DFT results

Task: estimate the r2SCANh+D4 result for Hg2ZnS2Se (P3m1) (-3% uniaxial strain along [1-100]) (remark: doubtful: the step to a band edge, which was taken from another method's bands, may not hold here).
Answer: calculated smallest direct gap 0.281 eV

Q: What does r2SCAN+rVV10 give for MoPtSe$_4$ (P2/m)?
A: The density of states within about 0.2 eV of the Fermi level is 0.561 states/eV per atom.

Task: estimate the GGA-PBEsol result for SnZrBa$_2$O$_6$ (P4/mmm).
Answer: elastic constant C33 296.9 GPa and elastic constant C44 91.10 GPa

Q: What does PBE+U give for Co$_2$CuO$_2$S$_2$ (Imma)?
A: The calculated band gap is 0.00 eV.

Task: estimate the GW (G0W0 from PBE) result for wurtzite ZnO (P6$_3$mc).
Answer: calculated smallest direct gap 1.924 eV
In experiments on ZnO (P63mc), the band gap is 3.4 eV (0 K).

Q: What does GGA-PBEsol give for NbTaC (P3m1)?
A: The resistivity times mean free path, ρλ (along c) is 24.27 10⁻¹⁶ Ω m².

Q: What does HSE06@PBE give for ordered Ge$_{1.5}$Si$_{1.5}$N$_4$ (P$\bar{6}$) (-1% [0001] uniaxial strain)?
A: The calculated smallest direct gap is 4.393 eV.

Q: What does rSCAN give for Rh$_6$ScC$_2$S$_2$ (Pm) (remark: doubtful: it includes the strain energy of another functional's geometry)?
A: The formation energy is -0.25 eV/atom.

Task: estimate the PET-OMat-S (machine-learned potential) result for TaSi$_5$C$_5$Sn (P3) (remark: without LO-TO splitting).
Answer: highest zone-center phonon 758 cm-1

Task: estimate the HSEsol result for GaInO$_3$ (Cm) (+2% [010] uniaxial strain) (remark: doubtful: it includes the strain energy of another functional's geometry).
Answer: energy relative to the unstrained cell 6.773 meV/atom

Q: What does GGA-PBE give for AgLiClBr (P3m1)?
A: The lattice constant a is 4.184 Å, the lattice constant c is 6.973 Å, the density is 3.615 g/cm³, the mean distance to the nearest neighbour is 2.532 Å, the shortest distance from Li to its first shell of neighbours is 2.487 Å and the longest distance from Li to its first shell of neighbours is 2.581 Å.

Q: What does revPBE give for InMgGe (F$\bar{4}$3m)?
A: The calculated band gap is 0.00 eV.

Q: What does r²SCAN give for ordered Hf$_{0.5}$Zr$_{0.5}$N (P$\bar{3}$m1) (-0.75% [11$\bar{2}$0] uniaxial strain)?
A: The density of states within about 0.2 eV of the Fermi level is 0.266 states/eV per atom, the energy relative to the unstrained cell is 1.108 meV/atom and the uniaxial stress, positive in tension is -3.683 GPa.

Q: What does LDA give for ordered Al$_{0.5}$Ga$_{1.5}$NP (P3m1)?
A: The density of states at the Fermi level is 0.108 states/eV per atom.

Q: What does GGA-PBEsol give for CrTiCN (Cm) (-1.5% biaxial strain in the (001) plane)?
A: The longest distance from N to its first shell of neighbours is 2.090 Å and the strain normal to the (001) plane is 0.912 %.

Task: estimate the LDA result for ordered Hf$_{0.25}$Ti$_{0.75}$N (Cmmm) (+3% (100) biaxial strain).
Answer: density of states within about 0.2 eV of the Fermi level 0.435 states/eV per atom

Task: estimate the PET-OMat-S (machine-learned potential) result for ordered In$_{0.75}$Ga$_{0.25}$ (Cmmm) (-4.5% biaxial strain in (100), no Poisson relaxation).
Answer: energy relative to the unstrained cell 32.23 meV/atom and mean in-plane stress, positive in tension -5.014 GPa

Task: estimate the GGA-PBE result for ZnPtTaZr (P4mm).
Answer: calculated band gap 0.00 eV

Q: What does HSEsol give for rhombohedral TiBaO$_3$?
A: The calculated smallest direct gap is 4.047 eV.
In the lab, TiBaO3 (tetragonal, P4mm) shows a smallest direct gap of 3.05 eV (single crystal, 298 K, from k^2 extrapolation, optical absorption edge).

Task: estimate the GGA-PBEsol result for an atomically thin sheet of LaNdBr$_4$ (in-plane strain: +1.5%, biaxial).
Answer: magnetic moment 0.70 μB/atom

Q: What does optB88-vdW give for an atomically thin sheet of W$_2$TaS$_5$Se?
A: The density of states within about 0.2 eV of the Fermi level is 0.308 states/eV per atom.

Task: estimate the optB88-vdW result for A15 Ta$_3$Ge.
Answer: volume 17.4 Å³/atom

Task: estimate the PET-OMat-S+D3(BJ) (machine-learned potential) result for Na$_4$TeO$_5$ (P$\bar{1}$) (-2.4% (100) biaxial strain).
Answer: volume 11.7 Å³/atom
As measured, unstrained Na4TeO5 (P-1) has a volume of 11.88 Å³/atom (diffraction).

Q: What does GGA-PBEsol give for Ta$_7$W (P2/m)?
A: The volume is 17.4 Å³/atom.